Calculated properties

Rh2Si (space group No. 62) by r2SCAN+rVV10 -> energy of cohesion 6.24 eV atom⁻¹
Li3N (space group P6/mmm), on the r2SCAN structure by G0W0 from HSE06 -> calculated min. direct gap 2.89 eV
diopside (CaMgSi2O6) (space group No. 15) by r²SCAN -> ion-clamped dielectric constant 2.84
MnSiO3 clinopyroxene by GGA-PBE -> bulk modulus K 54 GPa; vs observed: bulk modulus 102 GPa (clinopyroxene P21/c)
AlB2-type MgB2 by r²SCAN (remark: the same as without the splitting, since it is a metal in r²SCAN) -> highest phonon frequency as q → 0 including the nonanalytic term 709 1/cm
NaBH4 (space group P42/nmc) by revPBE+D3 -> atomic volume 8.6 A^3/atom
TlBiTe2 (space group No. 166) by optB88-vdW -> atomic volume 35.9 A^3/atom
MnPS3 (space group No. 12) by r2SCAN0 -> spin moment at the Mn site 4.52 Bohr magnetons; vs observed: ordered moment 4.43 μB (monoclinic layered, antiferromagnetic, for Mn, neutron powder diffraction)
cubic Laves phase YAl2 by r²SCAN -> lattice constant a 7.852 Å; vs observed: a = 7.843 Å (Cu2Mg type)
PtSe2 (space group P-3m1) by optB86b-vdW (remark: the same as without the splitting, since it is a metal in optB86b-vdW) -> highest phonon frequency as q → 0 including the nonanalytic term 213 1/cm
Ga2SnGeS6 (space group Fdd2) by r2SCAN+D3 -> lattice constant a 7.180 Å, lattice parameter b 45.401 Å, cell length c 11.634 Å; vs observed: a = 7.229, b = 45.366, c = 11.607 Å (298 K, diffraction, on the paper's own axes)
Na2ZnGe2Se6 (space group No. 140) by GGA-PBEsol -> atomic volume 25.4 A^3/atom; vs observed: volume 25.62 Å³/atom (293 K, diffraction)
zinc-blende HgSe (space group No. 216) by HSE06+D3 -> elastic stiffness c33 68.1 GPa, elastic stiffness c44 22.9 GPa, elastic stiffness c66 22.9 GPa; vs observed: C44 22.7 GPa (zinc blende, 292 K, ultrasound)
alpha-Li2IrO3 (space group No. 12) by HSE -> ΔH_f -1.42 eV atom⁻¹
BaNd2ZnO5 (space group I4/mcm) by B3LYP -> atomic volume 15.2 A^3/atom; vs observed: volume 14.72 Å³/atom (diffraction)
LiIO3 (space group No. 173) by r2SCAN+D3 -> atomic volume 13.0 A^3/atom; vs observed: volume 13.44 Å³/atom (diffraction)
Cs2W3O9(TeO3) (space group No. 173) by r²SCAN -> elastic stiffness c33 49.9 GPa, elastic stiffness c44 19.0 GPa, elastic stiffness c66 48.5 GPa
monoclinic TlGaSe2 (space group C2/c) by r2SCANh -> calculated min. direct gap 2.28 eV
C15 ScIr2 (space group No. 227) by rev-vdW-DF2 -> atomic volume 16.7 A^3/atom; vs observed: volume 16.53 Å³/atom (diffraction)
WOCl4 (space group No. 79) by r2SCAN0 -> atomic volume 25.6 A^3/atom; vs observed: volume 23.94 Å³/atom (diffraction)
Eu2O2(SO4) (space group No. 15) by LAK -> atomic volume 12.8 A^3/atom; vs observed: volume 12.36 Å³/atom (diffraction)
Ca10Ge16B6O51 (space group No. 32) by HSE06+D3 -> ΔH_f -2.39 eV atom⁻¹
L12 Fe3Pt (space group Pm-3m) by revPBE+D3 -> lattice constant a 3.689 Å; vs observed: a = 3.727 Å (Cu3Au type (L1_2))
L21 Ru2MnSi by vdW-DF3-opt2 (remark: in its own antiferromagnetic order) -> net magnetic moment μ 0.00 μB per atom